Calculated properties

Crystal; Space group; Case; Functional; Remark; Result; lab value
orthorhombic (SF3)(BF4); Pnma, orthorhombic; -; HSE06; -; theoretical band gap 7.58 eV; -
rhombohedral Zn2Ga2O5; R3m, rhombohedral; -; r²SCAN; -; "shear modulus 53 GPa; Young's modulus 145 GPa"; -
ScSiTe; P4/nmm; -; r2SCAN+D4; -; net moment 0.00 μB per atom; -
hexagonal YInAl (10-14); P63/mmc, hexagonal; -; r²SCAN; -; work function 3.77 eV; -
cubic Sr2MgSnO6; Fm-3m, cubic; -; r²SCAN; -; "root-mean-square Fermi velocity 2.54 10⁵ m/s; plasma frequency along a 2.28 eV; plasma frequency along b 2.28 eV; plasma frequency along c 2.28 eV"; -
orthorhombic Cu2CdSiS4; Pmc21, orthorhombic; -; Boltzmann transport with scattering in proportion to the density of states (r2SCAN's bands fitted to HSE06's, with spin-orbit coupling); -; Seebeck coefficient with 10²¹ holes per cm³ at 600 K, with scattering in proportion to the density of states 49 μV/K; -
MgAl2SiN4; P21; -; r2SCAN, for one domain at 0 K; -; size of the longitudinal piezoelectric coefficient d along c 5.6 pC/N; -
orthorhombic ScAl2N3; Cmc21, orthorhombic; -; r²SCAN; -; "hydrostatic piezoelectric coefficient 5.6 pC/N; least principal strain coefficient in a field along the polar axis -7.5 pC/N; largest piezoelectric shear coefficient 21.5 pC/N; largest coupling of a shear thickness vibration 21.8 %"; -
cubic Mg3TaN3F; Pm-3m, cubic; -; PBEsol; -; energy of formation -1.50 eV per atom; -
cubic Hf2FeCo; Fm-3m, cubic; double counting: fixed, bands: r2scan, kelvin: 600, wavelength: 5000; r2SCAN+DMFT at 600 K with a fixed double counting, paramagnetic, from the conductivity under 0.5 eV; -; plasma energy of the conductivity under 0.5 eV by DMFT 4.48 eV; -
trigonal SbAsTe2Se; P3m1, trigonal; -; HSE06, on the structure from r2SCAN+rVV10; -; electronic permittivity in HSE06 26.28; -
triclinic Nd2Zr3O9; P-1, triclinic; -; HSE06; 4f levels left out; "theoretical least direct gap 5.35 eV; theoretical band gap with spin-orbit coupling 5.20 eV"; -
orthorhombic PbMg4GeV2O12; I212121, orthorhombic; temperature: 300; HSE06; -; lattice thermal conductivity along c at 300 K by the Boltzmann equation in HSE06 1.65 W/(m K); -
hexagonal ThRhSn (21-31); P-62m, hexagonal; -; r2SCAN+rVV10; -; surface energy 1.57 J/m²; -
GaAl2N3; Cmc21; -; r²SCAN; -; "shear modulus 126 GPa; Young's modulus 314 GPa"; -
rhombohedral PbSn2GeTe4; R3m, rhombohedral; temperature: 300; Boltzmann equation in PET-MAD, on a structure that the potential relaxed and DFT didn't; -; mean width of the phonons, as a share of their frequency, at 300 K by the Boltzmann equation in a learned potential 8.73 %; -
orthorhombic LaCuSi2; Cmcm, orthorhombic; -; r²SCAN; -; "logarithmic mean energy of the phonons that couple in r2SCAN 15.3 meV; London penetration depth without defects 68 nm; coherence length without defects in r2SCAN 2396 nm; product of λ and the phonons' mean square energy in r2SCAN 190 meV²"; -
hexagonal Ho5Al4; P63/mcm, hexagonal; -; r²SCAN; 4f moments left out; net moment 0.00 μB per atom; -
tetragonal ScCoGa2Al11; P4mm, tetragonal; -; PBEsol; -; bulk modulus 90 GPa; -
tetragonal Li2CuBN2; P42/mnm, tetragonal; -; HSE06; -; theoretical least direct gap 3.73 eV; -
rhombohedral SiO2; R32, rhombohedral; -; r²SCAN; without LO-TO splitting; top optical phonon 1164 cm⁻¹; SiO2 (P42/mnm): highest zone-centre phonon 966.2 cm⁻¹ (Raman)
trigonal InSb2O6; P-31m, trigonal; -; r2SCAN+rVV10; -; energy of formation -1.55 eV per atom; -
tetragonal Na5Pr4Ge4O16F; I-4, tetragonal; -; r²SCAN; -; energy of formation -2.61 eV per atom; -
tetragonal CuMn2InTe4; I-42m, tetragonal; -; a learned potential, at 300 K with vibrations, on a structure that the potential relaxed and DFT didn't; -; volume at 300 K with vibrations by a learned potential 30.91 Å³ per atom; -